Calculations on cubic perovskite O$_{3}$PbSn with optB88-vdW yield a V/N of 14 Å3/atom. Experimentally, O3PbSn (Fd-3m) has a volume of 15.39 Å³/atom (diffraction).
With DFT-PBEsol, we obtain for HfZrO4 (I-4m2) a V/N of 14 Å3/atom.
With SevenNet-l3i5 (machine-learned potential), we obtain for C$_{5}$TiW$_{3}$Zr (No. 160) a V/N of 11 Å3/atom.
With DFT-PBEsol, we obtain for ScTaO4 (Pc) (-2% biaxial strain in the (010) plane) a V/N of 10 Å3/atom.
With DFT-PBEsol, we obtain for ordered Fe$_{3}$Ge$_{0.5}$Si$_{0.5}$ (No. 123) a V/N of 11 Å3/atom.
Calculations on GaInSSe (No. 156) (+1.2% isotropic strain within the (0001) plane) with DFT (LDA) yield a V/N of 24 Å3/atom.
Calculations on As$_{2}$MgSi (No. 33) with DFT-PBEsol yield a V/N of 23 Å3/atom.
Calculations on AlCu$_{2}$Pt (No. 12) with DFT-PBE yield a V/N of 14 Å3/atom.
Calculations on NiSi (No. 216) (pressurized to 12 GPa) with DFT-PBE yield a V/N of 16 Å3/atom. As measured, NiSi (Pnma) at ambient pressure has a volume of 12.15 Å³/atom (diffraction).
Calculations on Pm (No. 225) with DFT (LDA) yield a V/N of 31 Å3/atom.
With PET-OMAD-S (machine-learned potential), we obtain for HfTi3Si2Ge2 (Pm) (-3.6% uniaxial strain along [100]) a V/N of 15 Å3/atom.
With PET-OMAD-S (machine-learned potential), we obtain for Cu$_{2}$GaIr (No. 225) (pressurized to 20 GPa) a V/N of 12 Å3/atom.
With DFT (LDA), we obtain for MnS2 (Pa-3) a V/N of 13 Å3/atom.
With GFN1-xTB (tight binding), we obtain for Mo₃ReS₈ (#44) (+0.5% biaxial strain in the (010) plane) (remark: doubtful: it relaxed to a cell whose proportions differ from the given one's by over 8%) a V/N of 18 Å3/atom.
Calculations on CaO$_{6}$SrTi$_{2}$ (No. 121) (-2.4% isotropic strain within the (001) plane) with rigid-ion Morse (force field) yield a V/N of 11 Å3/atom.
With EAM (force field), we obtain for CoAl2 (I4/mmm) a V/N of 15 Å3/atom.
With DFT-PBEsol, we obtain for Ge$_{2}$NiPt$_{3}$Si$_{2}$ (No. 6) (+3% isotropic strain within the (100) plane) a V/N of 15 Å3/atom.
Calculations on MoP (No. 194) (-1.5% uniaxial deformation along [1$\bar{1}$00]) with DFT-r2SCAN yield a V/N of 14 Å3/atom. Experimentally, unstrained MoP (P-6m2) has a volume of 14.35 Å³/atom (diffraction).
With DFT-PBE, we obtain for zinc-blende AlP (F-43m) a V/N of 21 Å3/atom.
Calculations on ordered CdSe$_{0.5}$Te$_{0.5}$ (No. 156) (-1.6% isotropic strain within the (0001) plane) with bond-order (force field) yield a V/N of 30 Å3/atom.
Calculations on S$_{5}$TaV (No. 107) with SevenNet-l3i5 (machine-learned potential) yield a V/N of 32 Å3/atom.
Calculations on NbO$_{6}$ScSr$_{2}$ (No. 38) (-1.5% isotropic strain within the (010) plane) with DFT-PBEsol yield a V/N of 13 Å3/atom.
Calculations on MgSe$_{4}$Y$_{2}$ (No. 156) (pressurized to 1.5 GPa) with PET-OMat-S (machine-learned potential) yield a V/N of 32 Å3/atom.
Calculations on BFeNi (No. 46) with DFT-PBEsol yield a V/N of 9 Å3/atom.
Calculations on Fe$_{2}$Ni$_{5}$ (No. 166) (-0.75% isotropic strain within the (11$\bar{2}$0) plane) with EAM (force field) yield a V/N of 11 Å3/atom.
Calculations on FeMnNi$_{2}$ (No. 12) (-1% uniaxial deformation along [100]) with MACE-MPA-0 (machine-learned potential) (remark: not the ground state) yield a V/N of 11 Å3/atom.
Calculations on CuO$_{2}$Sc (No. 123) with DFT-PBE yield a V/N of 11 Å3/atom. In the lab, CuO2Sc (P63/mmc) shows a volume of 12.78 Å³/atom (200 K, diffraction).
With vdW-DF-C09, we obtain for wurtzite GaN (P63mc) a V/N of 12 Å3/atom. Experimentally, it has a volume of 11.52 Å³/atom (diffraction).
With SevenNet-l3i5 (machine-learned potential), we obtain for B2 MnPd (No. 221) (remark: not the ground state) a V/N of 15 Å3/atom. Measurements on it find a volume of 15.63 Å³/atom (diffraction).
With DFT-PBEsol, we obtain for CInTi$_{2}$ MAX phase (+1.5% isotropic strain within the (11$\bar{2}$0) plane) a V/N of 15 Å3/atom.
With DFT-PBE, we obtain for BiFe$_{4}$P (No. 99) a V/N of 14 Å3/atom.
Calculations on GeSi$_{6}$ (No. 160) (-1% isotropic strain within the (0001) plane) with DFT-PBEsol yield a V/N of 20 Å3/atom.